Simulation summary

With DFT-PBEsol, we obtain for a two-dimensional structure of WMoS4 (+1.5% in-plane biaxial strain) a mean NN distance of 2.403 Å, an out-of-plane distance between the outermost atoms of 3.094 Å, a distance from molybdenum to the closest atom in its first coordination shell of 2.404 Å and a d_max from Mo to its first coordination shell of 2.410 Å.
Calculations on FeNiBi2 (Cmmm) (uniaxial [100] strain of +2.4%) with DFT (LDA) yield a theoretical bandgap of 0.00 eV.
Calculations on Ta2O5 (Cmmm) (uniaxial [100] strain of -0.8%) with DFT-PBEsol yield a mean atomic volume of 13.8 Å³ per atom. In experiments on unstrained Ta2O5 (Pmmm), the volume is 12.73 Å³/atom (diffraction).
Calculations on PbSrHfSnO6 (Pmmm) with DFT-r2SCAN yield a conduction-band effective mass of 0.53 m0.